With GGA-PBE, we obtain for the (111) surface of fluorite-type CoSi2 (Fm-3m) (15.5 Å film) a WF of 5.08 eV. Measurements on CoSi2 (Fm-3m) find a work function of 4.77 eV (photoemission in ultrahigh vacuum).
Calculations on lutetium nickel borocarbide(100) surface (I4/mmm) (3.4-Å-thick slab) with PW91 yield a WF of 4.59 eV.
With GGA-PBEsol, we obtain for the (100) surface of Sc3Al2N5 (C2/m) (4.4 Å film) a WF of 4.99 eV.
With LAK, we obtain for Ir₂ZnB₂(101) surface (I4/mmm) (5.8-Å-thick slab) a WF of 4.47 eV.